DFT results

Calculations on Li2O (space group Pnma) (-2.4% biaxial strain in the (001) plane) with DFT (r2SCAN) yield a computed electronic band gap of 6.86 eV. As measured, unstrained Li2O (Fm-3m) has a band gap of 8.0 eV (single crystal).
Calculations on trigonal WSTe (space group P-3m1) with B1WC yield a computed electronic band gap of 0.95 eV.
Calculations on orthorhombic GaInFeMn (space group Pmmm) (-3% biaxial strain in the (010) plane) with DFT (r2SCAN) yield a computed electronic band gap of 0.00 eV.
Calculations on trigonal Mg2CaN2 (space group P-3m1) (-2.25% uniaxial strain along [0001]) with DD-RSH-CAM yield a computed electronic band gap of 3.67 eV. When unstrained Mg2CaN2 (trigonal P-3m1) is measured, the band gap is 3.2 eV (powder, 300 K, diffuse reflectance).
With r²SCAN+rVV10+SOC, we obtain for tetragonal Sn2Ti (space group I4/mmm) a computed electronic band gap of 0.00 eV.
With DFT (r2SCAN), we obtain for monoclinic ordered In1.5Ga0.5NAs (space group Cm) (+0.5% biaxial strain in the (010) plane) a computed electronic band gap of 0.00 eV.
Calculations on monoclinic Sn3SeTe2 (space group C2/c) (on the lattice of Pb3SeTe2) with hybrid DFT (HSE06) yield a computed electronic band gap of 0.30 eV.
With hybrid DFT (HSE06), we obtain for monoclinic Hg2CdMg3S6 (space group C2/m) a computed electronic band gap of 2.45 eV.
Calculations on tetragonal NiWHf2 (space group P4/mmm) (on the lattice of Ti2WNi) with MS0 yield a computed electronic band gap of 0.00 eV.
Calculations on Ca2ZnNAs (space group P21/m) with hybrid DFT (HSE06) yield a computed electronic band gap of 1.52 eV.
Calculations on tetragonal CaSr4Ba (space group P4/mmm) with DFT (PBEsol) yield a computed electronic band gap of 0.00 eV.
Calculations on SrCa2In2As4 (space group C2/m) with DFT (PBEsol) yield a computed electronic band gap of 0.28 eV.